HSE06 predicts that wolframite-type MgWO4 ((001) biaxial strain, ε = +0.5%) has a volume of 11.0 Å³/atom. Measurements on unstrained MgWO4 (P2/c) find a volume of 11.00 Å³/atom (diffraction). r²SCAN predicts that Ru3PtAl4 intermetallic in R-3m ((0001) in-plane biaxial strain of +1.5%, no out-of-plane cell relaxation) has a mean distance to the nearest neighbour of 2.571 Å, a shortest distance from Ru to its first shell of neighbours of 2.529 Å and a longest distance from Ru to its first shell of neighbours of 3.053 Å.